Computed values

Ga₂Zr (space group P6/mmm), sheared by +1.5% between the [0001] and [112̄0] axes; DFT (LDA); near-Fermi-level density of states (DOS, window half-width ≈ 0.2 eV): 0.178 states/eV per atom; strain energy per atom: 1.133 meV per atom; shear stress τ: 1.440 GPa
BiNbO4 (space group I41/a); MACE-MPA-0 (machine-learned potential); frequency of the lowest Γ-point optical mode (negative values denote imaginary frequencies): 65.33 1/cm
In3Ga2Bi5 (space group R3m); DFT-PBEsol; formation energy from the elements: 0.1 eV per atom
AuAg (space group Pmma); EAM (force field); cell volume per atom: 17 Å³/atom
Sn₂PbMgTe₄ (space group P2/m); r2SCAN0+SOC; calculated Eg: 0.6 eV
ordered W₀.₅Mo₀.₅Pd₂ (space group P4/mmm); PET-OMAD-S (machine-learned potential); bulk modulus K: 221 GPa
V2AlC MAX phase (space group P63/mmc), -1.5% biaxial strain in the (11-20) plane; MACE-MPA-0 (machine-learned potential); strain energy per atom: 5.854 meV per atom; ⟨σ∥⟩ (tension positive): -5.245 GPa
L12 Ir₃Ta, under 8 GPa; DFT-PBEsol; frequency of the lowest Γ-point optical mode (negative values denote imaginary frequencies): 139.1 1/cm
MgNiY₂ (space group P4/mmm); rMS-RPBEl; formation energy from the elements: -0.2 eV per atom
C49 ZrSi₂, under 6 GPa; PET-OMat-S (machine-learned potential); cell volume per atom: 16 Å³/atom [observed: ZrSi2 (Cmcm) at ambient pressure: volume 16.71 Å³/atom (diffraction)]
ordered KLiSe₀.₅Te₀.₅ (space group P4mm), under uniaxial strain of +1.2% in the [110] direction; DFT (LDA); strain energy per atom: 0.508 meV per atom; uniaxial stress (+ tensile, − compressive): 0.536 GPa
tetragonal PtS; DFT-PBEsol; cell volume per atom: 18 Å³/atom [observed: volume 18.36 Å³/atom (diffraction)]